First-principles data

MgTiO3 (magnesium titanium oxide) in C2/m
functional: GGA-PBEsol
cell volume per atom: 11.5 Å³ per atom
observed: MgTiO3 (R-3): volume = 10.26 Å³/atom (diffraction)

Ca2PtGaO6 (calcium platinum gallium oxide) in R-3
functional: r²SCAN
remark: without LO-TO splitting
highest optical phonon frequency at Γ: 743 1/cm